When Mg$_{Cu}$ in tetragonal KCuH$_2$ (space group I$\bar{4}$2d, no. 122) (1 in 8) is calculated with r2SCAN (remark: doubtful: the moment doesn't fit the electron count, so bands are partly filled on this k-mesh), the calculated widest gap near the Fermi level is 2.147 eV and the calculated gap between filled and empty levels is 0.000 eV. When Au substituting for Fe in rhombohedral BiFeO3 (space group R3c) (1 in 8) is calculated with r²SCAN+rVV10, the calculated widest gap near the Fermi level is 1.220 eV and the calculated gap between filled and empty levels is 1.220 eV. When F$_{O}$ (5-fold site) in monoclinic Sr$_2$ZnTeO$_6$ (space group C2/m, no. 12) (1 in 24) is calculated with r2SCAN, the calculated widest gap near the Fermi level is 1.809 eV and the calculated gap between filled and empty levels is 0.000 eV. Measurements on undoped Sr2ZnTeO6 (C2/m) find a band gap of 4.14 eV (powder, 298 K, diffuse reflectance). We ran EV93 on α-OsP4 (space group P21/c) and found that its calculated widest gap near the Fermi level is 0.776 eV and its calculated gap between filled and empty levels is 0.776 eV. In experiments on it, the band gap is 0.4 eV (r, CdP4 type, powder, 300 to 500 K, thermal gap, twice the resistivity activation energy, resistivity vs temperature). When In$_{Zn}$ (site 1 of 4) in rhombohedral Cd$_2$Zn$_4$S$_5$Se (space group R3m, no. 160) (1 in 16) is calculated with LDA, the calculated widest gap near the Fermi level is 0.281 eV and the calculated gap between filled and empty levels is 0.000 eV. We ran r²SCAN0 on hexagonal InGaO3 (space group P63/mmc) and found that its calculated widest gap near the Fermi level is 4.633 eV and its calculated gap between filled and empty levels is 4.633 eV. Measurements on InGaO3 (β-Ga2O3 type, C2/m) find a band gap of 3.3 eV (approximate). When N$_{S}$ (site 2 of 3) in γ-Li$_3$PS$_4$ (1 in 16) is calculated with HSE06, the calculated widest gap near the Fermi level is 2.363 eV, the calculated gap between filled and empty levels is 1.461 eV, the net spin moment of the cell is 1 μB and the largest spin moment on one atom is 0.505 μB. We ran DD-r²SCANH on monoclinic MgV$_2$O$_6$ (space group C2/m, no. 12) and found that its calculated widest gap near the Fermi level is 5.268 eV and its calculated gap between filled and empty levels is 5.268 eV.